First-principles data

AgSi2P3 (Cm); r²SCANh; average volume per atom 19.3 Å³ per atom
Zr₂TiPt₄Si₄ (Immm, #71); SCAN+rVV10; average volume per atom 15.6 Å³ per atom
Cs₂KCrBr₆ (Fm3̄m, #225); HSE06 hybrid DFT; average volume per atom 36.5 Å³ per atom
TlPbBr₃ (Cmcm, #63); PET-OMat-S (machine-learned potential); average volume per atom 36.8 Å³ per atom
CrMo₃C₂ (Fmm2, #42); r2SCAN meta-GGA; average volume per atom 11.1 Å³ per atom
wurtzite manganese selenide; DFT (PBEsol) (remark: not the ground state); average volume per atom 24.8 Å³ per atom; vs experiment: volume 24.70 Å³/atom (diffraction)
ScSeS (C2/m, #12); PET-OMAD-S (machine-learned potential); average volume per atom 21.5 Å³ per atom
Sr₂Ag₂ZrSe₅ (C2/m, #12); HSE06 hybrid DFT; average volume per atom 25.4 Å³ per atom